Calculated properties

* orthorhombic CSe2 (No. 60), P = 6 GPa: r²SCAN+D3(BJ) unit-cell parameter a 5.516 Å, lattice parameter b 7.047 Å, cell parameter along the c axis 6.549 Å, ρ 4.435 g cm⁻³, mean nearest-neighbor separation 1.685 Å, d_avg (Se site to first-shell neighbours) 1.685 Å
* rhombohedral Ni3CoGeSi3 (No. 146), under biaxial strain of +1.5% in the (0001) plane: r2SCAN unit-cell parameter a 6.433 Å, cell parameter along the c axis 7.671 Å, ρ 7.100 g cm⁻³, mean nearest-neighbor separation 2.348 Å, smallest first-neighbour distance of nickel 2.352 Å, longest Ni–neighbour distance in the first coordination sphere 2.820 Å
* orthorhombic AlGa3In2As6 (No. 21), under biaxial strain of -1.5% in the (001) plane: HSE06 unit-cell parameter a 5.721 Å, lattice parameter b 17.17 Å, cell parameter along the c axis 5.915 Å, ρ 5.233 g cm⁻³, mean nearest-neighbor separation 2.480 Å, smallest first-neighbour distance of aluminum 2.455 Å
* trigonal Pb7Nb10 (No. 162), under biaxial strain of -0.8% in the (0001) plane: r2SCAN unit-cell parameter a 8.209 Å, cell parameter along the c axis 6.140 Å, ρ 11.03 g cm⁻³, mean nearest-neighbor separation 2.855 Å, smallest first-neighbour distance of lead 2.846 Å, longest Pb–neighbour distance in the first coordination sphere 3.784 Å
* SrZrTeO6 (P312), at 9 GPa: HSE06 unit-cell parameter a 5.337 Å, cell parameter along the c axis 4.965 Å, ρ 5.456 g cm⁻³, mean nearest-neighbor separation 1.984 Å, smallest first-neighbour distance of oxygen 1.903 Å, longest O–neighbour distance in the first coordination sphere 2.076 Å
* monoclinic NbLaBa2O6 (No. 12), +3% uniaxial strain parallel to [010]: HSE06 unit-cell parameter a 10.45 Å, lattice parameter b 6.257 Å, cell parameter along the c axis 6.066 Å, ρ 6.166 g cm⁻³, mean nearest-neighbor separation 2.168 Å, smallest first-neighbour distance of niobium 1.988 Å
* trigonal Fe2Si (No. 164), under biaxial strain of -0.5% in the (0001) plane: PBEsol unit-cell parameter a 3.865 Å, cell parameter along the c axis 4.793 Å, ρ 7.486 g cm⁻³, mean nearest-neighbor separation 2.353 Å, smallest first-neighbour distance of iron 2.335 Å, longest Fe–neighbour distance in the first coordination sphere 2.409 Å [expt.: unstrained Fe2Si (hexagonal, P-3m1): a = 4.052 Å; unstrained Fe2Si (phase not stated): density 7 g/cm³]
* triclinic C6H8B2Te4 (No. 2), P = 0.5 GPa: HSE06+D3 unit-cell parameter a 4.515 Å, lattice parameter b 6.898 Å, cell parameter along the c axis 10.97 Å, ρ 3.108 g cm⁻³, mean nearest-neighbor separation 1.394 Å, smallest first-neighbour distance of tellurium 1.660 Å
* scheelite-type WBaO4 (No. 88): HSE06 unit-cell parameter a 5.659 Å, cell parameter along the c axis 12.72 Å, ρ 6.279 g cm⁻³, mean nearest-neighbor separation 1.945 Å, smallest first-neighbour distance of tungsten 1.783 Å, longest W–neighbour distance in the first coordination sphere 1.783 Å [expt.: a = 5.614, c = 12.715 Å (tetragonal), density 6.4 g/cm³ (tetragonal)]
* hexagonal KS (No. 189): r2SCAN unit-cell parameter a 8.510 Å, cell parameter along the c axis 5.840 Å, ρ 1.936 g cm⁻³, mean nearest-neighbor separation 2.655 Å, shortest distance between potassium and a neighbouring atom 3.141 Å [expt.: a = 8.49, c = 5.84 Å (Na2O2 type, X-ray diffraction), density 1.89 g/cm³ (Na2O2 type, sample heated to 320 C under N2)]
* AgS2TaO7 (Cmcm), +0.8% biaxial strain in the (100) plane: r²SCAN+D3(BJ) unit-cell parameter a 10.70 Å, lattice parameter b 7.758 Å, cell parameter along the c axis 7.224 Å, ρ 5.148 g cm⁻³, mean nearest-neighbor separation 1.690 Å, smallest first-neighbour distance of oxygen 1.491 Å
* monoclinic Cd2AgCu3Si2S4Te4 (No. 5): r2SCAN unit-cell parameter a 8.388 Å, lattice parameter b 11.13 Å, cell parameter along the c axis 8.261 Å, ρ 5.248 g cm⁻³, mean nearest-neighbor separation 2.370 Å, lattice angle β of the conventional cell 91.03 degrees
* tetragonal BiTi7 (No. 139), under biaxial strain of +1.5% in the (110) plane: r2SCAN unit-cell parameter a 4.092 Å, cell parameter along the c axis 17.74 Å, ρ 6.083 g cm⁻³, mean nearest-neighbor separation 2.862 Å, smallest first-neighbour distance of bismuth 2.861 Å, longest Bi–neighbour distance in the first coordination sphere 3.123 Å
* hexagonal YSiGe (No. 194): r2SCAN unit-cell parameter a 4.230 Å, cell parameter along the c axis 7.889 Å, ρ 5.151 g cm⁻³, mean nearest-neighbor separation 2.675 Å
* trigonal InAgSe2 (No. 156): PBEsol unit-cell parameter a 4.289 Å, cell parameter along the c axis 6.926 Å, ρ 5.729 g cm⁻³, mean nearest-neighbor separation 2.579 Å [expt.: InAgSe2 (chalcopyrite, I-42d): density 5.81 g/cm³ (X-ray)]
* cubic Cu3ZnS4 (No. 215): r2SCAN unit-cell parameter a 5.221 Å, ρ 4.482 g cm⁻³, mean nearest-neighbor separation 2.253 Å
* C16H6Cl2N4 (P21/c), at 1.5 GPa: r²SCAN+D3(BJ) unit-cell parameter a 3.562 Å, lattice parameter b 18.66 Å, cell parameter along the c axis 8.911 Å, ρ 1.884 g cm⁻³, mean nearest-neighbor separation 1.252 Å, smallest first-neighbour distance of carbon 1.080 Å
* AuAgF6 (R-3): r2SCAN unit-cell parameter a 5.458 Å, cell parameter along the c axis 14.84 Å, ρ 5.450 g cm⁻³, mean nearest-neighbor separation 1.998 Å [expt.: a = 5.284, c = 15.045 Å (299 K, synchrotron powder XRD)]
* MoO3 (Cmcm), +0.5% uniaxial strain along [010]: r²SCAN+rVV10 unit-cell parameter a 3.749 Å, lattice parameter b 14.03 Å, cell parameter along the c axis 3.731 Å, ρ 4.872 g cm⁻³, mean nearest-neighbor separation 1.793 Å, smallest first-neighbour distance of molybdenum 1.669 Å [expt.: unstrained MoO3 (orthorhombic, Pnma): density 4.692 g/cm³]
* monoclinic C6HCl2N3O6 (No. 5), P = 1.5 GPa: HSE06+D3 unit-cell parameter a 9.826 Å, lattice parameter b 7.817 Å, cell parameter along the c axis 6.004 Å, ρ 2.069 g cm⁻³, mean nearest-neighbor separation 1.300 Å, d_avg (Cl site to first-shell neighbours) 1.681 Å
* monoclinic Ga4In2Te5Se (No. 8): HSE06+D3 unit-cell parameter a 17.87 Å, lattice parameter b 4.111 Å, cell parameter along the c axis 10.67 Å, ρ 5.355 g cm⁻³, mean nearest-neighbor separation 2.607 Å, lattice angle β of the conventional cell 104.2 degrees
* trigonal SnHf4S4Se6 (No. 156), +2% uniaxial strain parallel to [1-100]: r²SCAN+rVV10 unit-cell parameter a 3.766 Å, cell parameter along the c axis 30.35 Å, ρ 6.468 g cm⁻³, mean nearest-neighbor separation 2.615 Å, smallest first-neighbour distance of hafnium 2.546 Å, longest Hf–neighbour distance in the first coordination sphere 2.692 Å
* tetragonal NiPt2CoFe6 (No. 99): PBEsol unit-cell parameter a 2.711 Å, cell parameter along the c axis 16.34 Å, ρ 11.65 g cm⁻³, mean nearest-neighbor separation 2.495 Å
* tetragonal FeCuLuBaO5 (No. 99), +1.5% uniaxial strain parallel to [110]: r2SCAN (remark: not the ground state) unit-cell parameter a 3.872 Å, cell parameter along the c axis 7.659 Å, ρ 7.399 g cm⁻³, mean nearest-neighbor separation 2.067 Å, smallest first-neighbour distance of copper 1.944 Å, longest Cu–neighbour distance in the first coordination sphere 1.944 Å [expt.: unstrained FeCuLuBaO5 (P4mm): a = 3.857, c = 7.646 Å (powder XRD)]
* Sn2MgO3 (Pmn21), +2% biaxial strain in the (001) plane: r2SCAN unit-cell parameter a 3.397 Å, lattice parameter b 4.933 Å, cell parameter along the c axis 14.02 Å, ρ 4.380 g cm⁻³, mean nearest-neighbor separation 1.995 Å, smallest first-neighbour distance of magnesium 1.913 Å
* Au3Cu7 (C2/m), +2.4% uniaxial strain along [100]: r2SCAN unit-cell parameter a 13.92 Å, lattice parameter b 3.716 Å, cell parameter along the c axis 5.322 Å, ρ 12.80 g cm⁻³, mean nearest-neighbor separation 2.619 Å, smallest first-neighbour distance of gold 2.600 Å
* hexagonal Sc2MgN (No. 194): r2SCAN unit-cell parameter a 3.238 Å, cell parameter along the c axis 15.76 Å, ρ 2.976 g cm⁻³, mean nearest-neighbor separation 2.482 Å
* monoclinic Mo2Sr2CP2 (No. 12), under biaxial strain of +2% in the (100) plane: r2SCAN unit-cell parameter a 11.54 Å, lattice parameter b 3.988 Å, cell parameter along the c axis 7.458 Å, ρ 5.074 g cm⁻³, mean nearest-neighbor separation 2.355 Å, smallest first-neighbour distance of strontium 2.871 Å
* tetragonal ZnAg4Sc5 (No. 123): r2SCAN unit-cell parameter a 3.380 Å, cell parameter along the c axis 17.18 Å, ρ 6.105 g cm⁻³, mean nearest-neighbor separation 2.934 Å
* MgCd5S2Te4 (P3m1): PBEsol unit-cell parameter a 4.429 Å, cell parameter along the c axis 21.66 Å, ρ 5.237 g cm⁻³, mean nearest-neighbor separation 2.649 Å
* tetragonal WHg3N4 (No. 121), +1% uniaxial strain parallel to [001]: r2SCAN unit-cell parameter a 5.072 Å, cell parameter along the c axis 10.08 Å, ρ 10.78 g cm⁻³, mean nearest-neighbor separation 2.044 Å, smallest first-neighbour distance of nitrogen 1.882 Å, mean transverse normal strain -0.411 %
* tetragonal AgBaSeF (No. 129): PBEsol unit-cell parameter a 4.302 Å, cell parameter along the c axis 9.273 Å, ρ 6.642 g cm⁻³, mean nearest-neighbor separation 2.675 Å